First-principles data

Within PBEsol, Ca3InO (Pm-3m) is found to have a ρ_calc of 3.720 g/cm3, a mean distance to the closest neighbouring atom of 2.610 Å, a lattice parameter along the a axis of 4.821 Å and an average Ca-site bond length (2 nearest neighbors) of 2.411 Å.
AgSeO3 (P21/m) (+1.5% biaxial strain in the (001) plane) was studied in PBEsol, where its calculated Eg (direct) equals 0.605 eV.
Within GFN1-xTB (tight binding), beryllium selenide (P42/mnm) (+2% axial strain along [001] at fixed cross-section) (remark: without LO-TO splitting) is found to have a highest-frequency Γ mode without LO–TO splitting of 595 cm⁻¹. As measured, BeSe (F-43m) has a highest zone-centre phonon of 501 cm⁻¹ (film, Raman scattering).
RbSrCaO6I (R3) was studied in r2SCAN, where its mean electronic dielectric constant ε∞ equals 3.021 and its long-wavelength refractive index n∞ averaged over polarisation directions equals 1.738.
Within mBJ, CaSnS3 (Pnma) is found to have a calculated Eg (direct) of 1.270 eV. In experiments on CaSnS3 (orthorhombic, Pnma), the band gap is 1.72 eV (film).
Sc2AlN3 (C2/m) was studied in HSE06, where its minimum optical phonon frequency ω_min at the Γ point (imaginary modes negative) equals 113.1 cm⁻¹.
Ta2Al (P-62m) was studied in HSE06, where its volume per atom equals 17.4 Å^3/atom.
RuPSe (P21/c) (+2.25% equibiaxial strain in (001)) was studied in PBEsol (remark: without LO-TO splitting), where its highest-frequency Γ mode without LO–TO splitting equals 365 cm⁻¹.
Within LAK, alpha-PbO2-type germanium dioxide (Pbcn) ([001]–[010] shear strain: +5.4%) is found to have an E(ε) − E(0) of 12.22 meV atom⁻¹ and a stress in shear of 7.813 GPa.
Within PET-OMat-S (machine-learned potential), W3Cr5 (P4/mmm) is found to have a minimum optical phonon frequency ω_min at the Γ point (imaginary modes negative) of 68.96 cm⁻¹.
NaH2N (P-421m) (-0.5% equibiaxial strain in (001)) was studied in rVV10 (remark: without LO-TO splitting), where its highest-frequency Γ mode without LO–TO splitting equals 3267 cm⁻¹. Measurements on unstrained NaH2N (Fddd) find a highest zone-centre phonon of 3258 cm⁻¹ (powder, 295 K, Raman spectroscopy).
Within PBEsol, ordered Ba0.25Ca0.75Te (P4/mmm) is found to have a volume per atom of 34.3 Å^3/atom.
cobalt hexafluorozirconate (R-3) was studied in SevenNet-l3i5 (machine-learned potential) (remark: doubtful; without LO-TO splitting), where its highest-frequency Γ mode without LO–TO splitting equals 647 cm⁻¹.
PbAl2HfSe6 (R-3) was studied in PBEsol, where its mean electronic dielectric constant ε∞ equals 9.702 and its long-wavelength refractive index n∞ averaged over polarisation directions equals 3.115.
B2 potassium hydride (-1.2% equibiaxial strain in (001)) was studied in r2SCAN, where its minimum optical phonon frequency ω_min at the Γ point (imaginary modes negative) equals 454.1 cm⁻¹, its mean electronic dielectric constant ε∞ equals 2.917, its long-wavelength refractive index n∞ averaged over polarisation directions equals 1.708 and its optical anisotropy Δn (ne − no) equals 0.004. In experiments on unstrained KH (Fm-3m), the refractive index is 1.453 (at 589 nm, 298 K).
GaNbF6 (Fm-3m) was studied in r2SCAN, where its minimum optical phonon frequency ω_min at the Γ point (imaginary modes negative) equals -27.85 cm⁻¹.
SrCaHf2N4 (P4mm) (+1.6% biaxial strain in the (001) plane) was studied in LC-ωPBE, where its calculated Eg (direct) equals 7.598 eV.
Within Stillinger-Weber (force field), HgZn5S6 (C222) is found to have a polycrystalline shear modulus in the Voigt-Reuss-Hill approximation of 26.15 GPa, a Hill Young's modulus EH of 71.16 GPa, a Poisson's ratio from the Hill-averaged bulk and shear moduli of 0.361, a speed of sound (longitudinal, polycrystalline) of 4.991 km s⁻¹, a polycrystalline transverse sound velocity of 2.330 km s⁻¹ and a Debye temperature from elastic constants of 284.6 K.
KRb3AuICl2 (Pm) was studied in PBEsol, where its formation enthalpy equals -1.40 eV atom⁻¹.
Pt3Li2 (P-3m1) was studied in r2SCAN, where its out-of-plane (c-axis) ρλ product equals 386.7 10⁻¹⁶ Ω m².
Within PBEsol, Ti3Co6NiPt2 (C2/m) is found to have a formation enthalpy of -0.47 eV atom⁻¹.
Within PBEsol, CaNiSiGe2 (I4mm) (remark: without LO-TO splitting) is found to have a highest-frequency Γ mode without LO–TO splitting of 374 cm⁻¹.
Within r2SCAN, TiRh2Sn (Fmmm) is found to have a volume per atom of 15.5 Å^3/atom.
Within LAK, Ba2MgSe3 (Immm) is found to have a threshold energy for strong absorption (10 per micrometer) of 3.221 eV, a reflectivity R(λ = 589 nm) of 17.62 %, an index of refraction n for 589 nm light of 2.447, an Im(ñ) at 589 nm of 0.000, an index of refraction n for 193 nm light of 2.199 and an Im(ñ) at 193 nm of 1.840.